Calculated properties

WC-type NbN (P-6m2), (11-20) surface, 4.4 Å film by DFT (PBEsol) → density of states within about 0.2 eV of the Fermi level 0.833 states/eV per atom
cubic perovskite PbSnO3 (Pm-3m, cubic) by DFT (PBEsol) → bulk modulus 163 GPa
corundum-type In2O3 (R-3c) by PBEsol+D3(BJ) → calculated smallest direct gap 1.153 eV; vs experiment: In2O3 (bixbyite, Ia-3): band gap = 2.9 eV (direct)
delta′-Ti2N (I41/amd, tetragonal), neutral N vacancy, supercell size: 30 atoms, chemical potential limit: Ti-rich by DFT (PBE) (remark: doubtful: it includes the strain energy of another functional's geometry) → formation energy 0.41 eV
WNbSi4 (C2/m, monoclinic), neutral W-on-Si antisite defect (next to 2 Nb, 5 Si and 3 W), cell size N_atoms = 36 by r2SCAN meta-GGA → density of states within about 0.4 eV of the Fermi level 0.249 states/eV per atom
ordered InTe0.5Se0.5 (P3m1, trigonal), atomically thin sheet, 2-layer-thick film by r²SCAN+D3(BJ) → cleavage energy 0.25 J/m²
CuI (P3m1, trigonal), atomically thin sheet, 1L nanosheet by PET-OMAD-S+D3(BJ) (machine-learned potential) → cleavage energy 0.54 J/m²
brucite-type H2FeO2, atomically thin sheet, 5-layer-thick film by rev-vdW-DF2 (remark: doubtful) → magnetic moment 0.68 μB per atom
C15 LaRu2 (Fd-3m) by PBE+SOC → density of states within about 0.4 eV of the Fermi level 1.442 states/eV per atom
β-NiAl, (110) face, slab thickness = 12.1 Å by optB86b-vdW → work function 4.91 eV; vs experiment: work function = 4.8 eV (single crystal, (110) face)
Sb2Se2Te (R3m, rhombohedral), atomically thin sheet, 1L nanosheet by HSE06@PBE (remark: doubtful) → ionization energy 5.58 eV
SrCu2O2 (I41/amd, tetragonal), N atom occupying an O lattice site, 12.5% N-doped by DFT (PBE) → lattice constant a 5.556 Å, lattice constant c 9.851 Å, mean distance from the doped site to its 2 nearest neighbours 1.809 Å